First-principles data

wurtzite BeO, under 20 GPa / GW (G₀W₀@PBE) / calculated VBM–CBM gap: 11.36 eV [expt.: BeO (wurtzite, P63mc) at ambient pressure: band gap 10.6 eV]
GeSi3 (Fmm2), -1% [100] uniaxial strain / revPBE / calculated VBM–CBM gap: 0.24 eV
fluorite-type SrCl2, under 0.5 GPa / PBE0@PBE / calculated VBM–CBM gap: 7.51 eV [expt.: SrCl2 (Fm-3m) at ambient pressure: band gap 7.5 eV]
cubic Li3Sb / HSE06@PBE / calculated VBM–CBM gap: 1.21 eV [expt.: band gap 1.25 eV (β)]
SrMg2As2 (P-3m1), cell parameters taken from SrCd2As2 / GLLB-SC / calculated VBM–CBM gap: 2.65 eV
AlBN2 (R3m) / GW (G₀W₀@PBE) / calculated VBM–CBM gap: 4.59 eV
cubic BAs (F-43m) / PBEsol / calculated VBM–CBM gap: 1.09 eV [expt.: band gap 1.81 eV (cubic)]
Pt, +4.5% uniaxial deformation along [110], cell otherwise fixed / AM05+SOC / calculated VBM–CBM gap: 0.00 eV [expt.: unstrained Pt (Fm-3m): band gap 0 eV (a metal, no gap)]